{"formula": "AgMgBaGe2", "sg": "I-4m2", "xc": "DFT (r2SCAN)", "lattice constant a [Å]": 4.585, "lattice constant c [Å]": 11.24, "density [g/cm³]": 5.829, "mean distance to the nearest neighbour [Å]": 2.822}
{"formula": "V2Mg3O8", "sg": "Cmce", "case": "[001] axis strained uniaxially by +1.2%", "xc": "PBE0", "calculated band gap [eV]": 5.73, "experiment": "unstrained V2Mg3O8 (Cmce): optical gap = 3.85 eV (fundamental absorption boundary, optical absorption)"}
{"formula": "β-Sn", "sg": "I4_1/amd", "case": "(100) in-plane biaxial strain of +1.6%", "xc": "DFT-LDA", "density of states within about 0.2 eV of the Fermi level [states/eV per atom]": 0.448, "mean Fermi velocity [10⁵ m/s]": 12.96, "energy relative to the unstrained cell [meV/atom]": 3.047, "mean in-plane stress, positive in tension [GPa]": 1.065}
{"formula": "HgMgSi2Sb4", "sg": "I-4", "xc": "DFT (PBEsol)", "shear modulus (Hill average) [GPa]": 21.36, "Young's modulus (Hill average) [GPa]": 56.01, "elastic constant C11 [GPa]": 70.99, "elastic constant C12 [GPa]": 39.43, "elastic constant C13 [GPa]": 40.22}
{"formula": "HfGa2MgO6", "sg": "R3", "case": "[11-20] axis strained uniaxially by +1.2%", "xc": "HSE06+BSE", "refractive index at 589 nm with excitons": 2.071}
{"formula": "BaBS3", "sg": "P1", "xc": "DFT (r2SCAN)", "lowest optical phonon at the zone centre (negative if imaginary) [cm⁻¹]": 49.37, "mean electronic relative permittivity": 4.310, "long-wavelength refractive index (mean over directions)": 2.076}
{"formula": "Al2In2NP3", "sg": "C2", "xc": "hybrid DFT (HSE06)", "mean distance from the In site to its first shell of neighbours [Å]": 2.252}
{"formula": "AlMo2TiC2 MAX phase", "xc": "DFT (r2SCAN)", "volume [Å³ per atom]": 12.1}
{"formula": "CsKMg2SbAs", "sg": "Imm2", "xc": "hybrid DFT (HSE06)", "highest zone-centre vibration of the computed cell [cm⁻¹]": 296.5, "energy of mixing from CsKMg2Sb2 and CsKMg2As2 in the P4mm structure [meV/atom]": 8.325}
{"formula": "HfY2MgO6", "sg": "R3", "xc": "vdW-DF2", "formation energy [eV per atom]": -3.78}
{"formula": "ZrHfS3Te", "sg": "P3m1", "case": "-1% biaxial strain in the (0001) plane", "xc": "r2SCAN+rVV10", "lowest optical phonon at the zone centre (negative if imaginary) [cm⁻¹]": 17.89}
{"formula": "C15 Ir2Nd", "xc": "DFT (PBEsol)", "volume [Å³ per atom]": 17.8, "experiment": "volume = 18.33 Å³/atom (diffraction)"}
{"formula": "NiPdTe4", "sg": "P2/m", "case": "applied [001]–[010] shear of +2.25%", "xc": "rVV10", "calculated band gap [eV]": 0.00}
{"formula": "Sn3ZnRu4La2", "sg": "P-4m2", "xc": "DFT (PBEsol)", "volume [Å³ per atom]": 20.8}
{"formula": "CaCs2Cl2I2", "sg": "I4/mmm", "xc": "DFT (PBEsol)", "shear modulus (Hill average) [GPa]": 7.12, "Young's modulus (Hill average) [GPa]": 18.61, "elastic constant C11 [GPa]": 38.45, "elastic constant C12 [GPa]": 12.17, "elastic constant C13 [GPa]": 5.15}
{"formula": "Hg4Se3Te", "sg": "R3m", "xc": "PET-OMat-S (machine-learned potential)", "lowest optical phonon at the zone centre (negative if imaginary) [cm⁻¹]": 17.70}
{"formula": "Cu2Ga2SSe3", "sg": "C2", "xc": "hybrid DFT (HSE06)", "calculated smallest direct gap [eV]": 1.571, "hole mass (harmonic mean over directions) [m_e]": 0.340, "experiment": "CuGaS0.5Se1.5 (alloy, I-42d): band gap = 1.87 eV (experimental value quoted from Samanta)"}
{"formula": "YRhAu2", "sg": "P4/mmm", "xc": "DFT (PBEsol)", "formation energy [eV per atom]": -0.69}
{"formula": "Cu2Nb", "sg": "P6/mmm", "xc": "HISS+SOC", "density of states within about 0.2 eV of the Fermi level [states/eV per atom]": 0.175, "mean Fermi velocity [10⁵ m/s]": 7.314}
{"formula": "CaSrI4", "sg": "P2/m", "case": "(100) in-plane biaxial strain of -2%", "xc": "SevenNet-0+D3(BJ) (machine-learned potential)", "volume [Å³ per atom]": 40.7}
{"formula": "Na3KN4Cl2", "sg": "Cm", "xc": "DFT (r2SCAN)", "formation energy [eV per atom]": -0.87}
{"formula": "Cs2SrCaH6", "sg": "Fm-3m", "xc": "DFT (PBEsol)", "bulk modulus [GPa]": 23}
{"formula": "Ag2LiGe", "sg": "Fm-3m", "xc": "DFT (r2SCAN)", "resistivity at 300 K [μΩ cm]": 13.4}
{"formula": "Al2ScYN4", "sg": "C2/m", "xc": "DFT-LDA", "remark": "doubtful: it includes the strain energy of another functional's geometry", "formation energy [eV per atom]": -1.71}
{"formula": "Ga3Cu2", "sg": "P-3m1", "case": "same cell size and shape as Cu2Al3", "xc": "DFT (r2SCAN)", "lowest optical phonon at the zone centre (negative if imaginary) [cm⁻¹]": 93.33}
{"formula": "Sn3Zn8GeO16", "sg": "Cm", "xc": "r2SCAN+D3(BJ)", "energy of mixing from Zn2GeO4 and Zn2SnO4 in the Imma structure [meV/atom]": 0.945}
{"formula": "WMo2", "sg": "P-1", "case": "+3% biaxial strain in the (010) plane", "xc": "PET-MAD-S 1.6 (machine-learned potential)", "remark": "without LO-TO splitting", "highest zone-center phonon frequency [cm⁻¹]": 212}
{"formula": "Ag2InAlTe4", "sg": "I-4", "xc": "DFT (PBEsol)", "elastic constant C13 [GPa]": 40.66, "elastic constant C33 [GPa]": 58.71, "elastic constant C44 [GPa]": 21.84, "Poisson's ratio (Hill average)": 0.348, "longitudinal speed of sound in a polycrystal [km/s]": 3.450, "transverse speed of sound in a polycrystal [km/s]": 1.664}
{"formula": "Ba2SrMgZn2Se6", "sg": "C2/m", "xc": "WC", "hole mass (harmonic mean over directions) [m_e]": 0.525}
{"formula": "WN", "sg": "P63mc", "xc": "HISS+SOC", "volume [Å³ per atom]": 9.9, "experiment": "WN (P-6m2): volume = 10.23 Å³/atom (diffraction)"}
{"formula": "Ga2Na2OSe3", "sg": "C2", "xc": "hybrid DFT (HSE06)", "calculated band gap [eV]": 2.71}
{"formula": "CdPb5Se3Te3", "sg": "P3m1", "xc": "PET-MAD-S 1.6 (machine-learned potential)", "lowest optical phonon at the zone centre (negative if imaginary) [cm⁻¹]": 25.26}